Simulation summary

In the lab, O9P2SiV (P4/ncc) shows a volume of 12.02 Å³/atom (diffraction).
Q: What does r2SCAN+U give for triclinic O9P2SiV (P-1)?
A: The volume is 14 Å^3/atom.

Q: What does the study of a defect (r2SCAN+rVV10, against HSE06's band edges, with one trapped carrier's self-interaction removed) give for lithium on the magnesium site in orthorhombic Mg3Se4Zn (Pmn21)?
A: The E_form (mid-gap Fermi level, growth conditions favoring the defect) is 0.13 eV.

Task: estimate the LDA against the same mixture relaxed again result for monoclinic NbO10V3 (P21) (compare: mixture).
Answer: LDA energy relative to the mixture of competing phases 19 meV/atom

Task: estimate the DFT (r2SCAN) result for orthorhombic AsP2 (Cmc21).
Answer: ρ 3.04 g/cm3 and cohesive energy (E_coh) 3.18 eV per atom

Q: What does r2SCAN+rVV10 give for hexagonal O3SbTl (P6322)?
A: The net magnetization is 0.0 μB/atom.

Q: What does DFT (r2SCAN) give for cubic Al6Co17SiTa2Ti6 (Fm-3m)?
A: The formation enthalpy is -0.5 eV per atom.

Q: What does DFT (r2SCAN) give for the (11-20) surface of Zr6Sn16TaMoO48 (P-31m) (remark: may be polar)?
A: The E_surf is 1.4 J/m².

Q: What does an estimate of Ce³⁺'s light (r2SCAN+U ΔSCF and a learned potential's force constants, scaled to measurement) give for tetragonal La3N11Si6 (P4bm)?
A: The predicted energy of the 5d–4f luminescence of Ce³⁺ is 2.38 eV.

Q: What does DFT (r2SCAN) give for tetragonal AgAsOTh (I4/mmm)?
A: The net magnetization is 0.0 μB/atom.

Q: What does PBEsol ΔSCF, scaled to measurement give for orthorhombic B3Ba3FO9Zn2 (Pnma) (remark: in a strongly distorted host)?
A: The estimated lowest 4f→5d absorption energy of Ce³⁺ is 3.67 eV.

Q: What does DFT (r2SCAN) give for tetragonal BaS5Sb10Sc10Sr4Zr10 (I4/m)?
A: The ρ is 5.50 g/cm3, the ΔE vs. competing phases is 45 meV/atom, the cohesive energy (E_coh) is 4.87 eV per atom and the N(EF) is 0.66 per eV per atom.

Q: What does DFT (r2SCAN) give for rhombohedral Bi13InPd7 (R3)?
A: The net magnetization is 0.0 μB/atom.

Q: What does SCAN give for trigonal Cu3O (P-31m)?
A: The volume is 11 Å^3/atom.

Task: estimate the rev-vdW-DF2 result for monoclinic AsNaPtS2 (P21).
Answer: calculated Eg^dir 1.76 eV

Measurements on YAl3 (phase not stated) find a density of 3.613 g/cm³ (X-ray density).
Task: estimate the DFT (r2SCAN) result for D019 YAl3 (P63/mmc).
Answer: ρ 3.60 g/cm3, ΔE vs. competing phases -27 meV/atom, cohesive energy (E_coh) 4.20 eV per atom and N(EF) 0.34 per eV per atom

Task: estimate the DFT (r2SCAN) result for LaSiO3F (P-62c).
Answer: formation enthalpy -3.6 eV per atom

Task: estimate the DFT (r2SCAN) result for orthorhombic Co2Ir6Mn (Cmcm).
Answer: net magnetization 0.1 μB/atom

Q: What does DFT (r2SCAN) give for tetragonal gadolinium pyrosilicate (P41212)?
A: The bulk modulus B0 is 151 GPa.

Q: What does DFT (r2SCAN) give for rhombohedral Hg2MgO2 (R-3m)?
A: The ρ is 9.63 g/cm3, the ΔE vs. competing phases is 53 meV/atom and the cohesive energy (E_coh) is 2.96 eV per atom.

Q: What does DFT (r2SCAN) give for hexagonal GeN2ScTi2 (P63mc)?
A: The bulk modulus B0 is 179 GPa.

Task: estimate the G0W0 with spin-orbit coupling result for orthorhombic Al2AsSb (Pmm2).
Answer: calculated E_gap 1.4 eV

Task: estimate the DFT (r2SCAN) result for tetragonal Ge2SiZr5 (I4/mcm).
Answer: formation enthalpy -0.8 eV per atom

Task: estimate the DFT (r2SCAN) result for a (110)-oriented cubic bismuth titanate surface (I-43d).
Answer: E_surf 0.8 J/m²

Q: What does DFT (r2SCAN) give for Fe2PtAl2 (I4/mmm) (remark: the magnetic order is undecided)?
A: The net magnetization is 0.9 μB/atom.

Task: estimate the DFT (r2SCAN) result for a (10-1)-oriented monoclinic calcium peroxide surface (C2/c).
Answer: ionisation energy 5.2 eV

Task: estimate the DFT (r2SCAN) result for a (100)-oriented orthorhombic Mn2Te4Ti surface (Pnma).
Answer: E_surf 0.3 J/m²

Q: What does r2SCAN+rVV10 give for a (100)-oriented tetragonal AlGaTe4Tl2 surface (I-42m)?
A: The E_surf is 0.3 J/m².

Q: What does RPBE give for a (0001)-oriented hexagonal Cu6GaNi5 surface (P63)?
A: The RPBE adsorption energy of H is -0.17 eV.

Q: What does r2SCAN+rVV10 give for orthorhombic Ge2O7Ta2 (Cmc21)?
A: The formation enthalpy is -2.3 eV per atom.

Task: estimate the DFT (r2SCAN) result for hexagonal B64Hf15Mg16Re (P6/mmm).
Answer: volume 10 Å^3/atom

Task: estimate the r2SCAN+rVV10 result for NiIrGe2 (Pmc21).
Answer: net magnetization 0.0 μB/atom

Task: estimate the r2SCAN+rVV10 result for a (100)-oriented monoclinic AlLiSe2SiTe2 surface (C2).
Answer: ionisation energy 5.9 eV